1. GeS0.75Se1.25 (I-42d), random solid solution: r2SCAN+rVV10 V/N 26 A^3/atom
2. NbO2Cl (Pnma): r2SCAN+rVV10 V/N 16 A^3/atom
3. Li3TaO4 (P2/c): DFT (r2SCAN) V/N 9 A^3/atom; vs experiment: Li3TaO4 (C2/c): volume 9.43 Å³/atom (293 K, diffraction)
4. ordered Mg0.75Hg0.25S (Pmn21): DFT (r2SCAN) V/N 23 A^3/atom
5. Si0.364Sn0.636Se2 (P-3m1), random solid solution: r2SCAN+rVV10 V/N 25 A^3/atom
6. GaTaBr6 (C2/m): r2SCAN+rVV10 V/N 31 A^3/atom
7. V1.333Ti3.667Se4 (I4/m), random solid solution: DFT (r2SCAN) V/N 18 A^3/atom
8. Y0.75Ga1.25O3 (C2/m), random solid solution: DFT (r2SCAN) (remark: The cell didn't keep the structure that is given, since its atoms moved up to 1.2 Å from their sites, so its values are those of a distorted form) V/N 12 A^3/atom
9. Y1.5Sc4.5WO12 (R-3), random alloy: DFT (r2SCAN) V/N 12 A^3/atom
10. Ti2Ag (I4/mmm): DFT (r2SCAN) V/N 17 A^3/atom
11. Fe0.5Ni0.5Ta2O6 (P42/mnm), random solid solution: r2SCAN+U V/N 11 A^3/atom
12. MgVO3 (Cmcm): r2SCAN+U V/N 14 A^3/atom; vs experiment: MgVO3 (Cmmm): volume 13.88 Å³/atom (diffraction)